Simulation summary

According to SevenNet-l3i5 (machine-learned potential), hexagonal Ge2Pd3SiTi3 in No. 189 has a volume of 16 Å³ per atom.
According to vdW-DF2, monoclinic Mo3Se4Te2 in No. 8 has a volume of 25 Å³ per atom.
According to DFT-PBEsol, orthorhombic Co5CrMo2 in No. 65 has a volume of 11 Å³ per atom.
According to r²SCAN+rVV10, TaVFe in P4/nbm has a volume of 14 Å³ per atom.
At the PET-OMAD-S (machine-learned potential) level, triclinic Ba2Se3 in No. 2 shows a volume of 33 Å³ per atom.
According to MACE-MPA-0+D3(BJ) (machine-learned potential), monoclinic ordered Sb2S1.5Te1.5 in No. 10 has a volume of 28 Å³ per atom.
Measurements on SrY2O4 (Pnma) find a volume of 14.58 Å³/atom (diffraction). At the LAK level, SrY2O4 in Fd-3m shows a volume of 17 Å³ per atom.
According to r²SCAN+D3(BJ), monoclinic HgSe2Te in No. 12 has a volume of 27 Å³ per atom.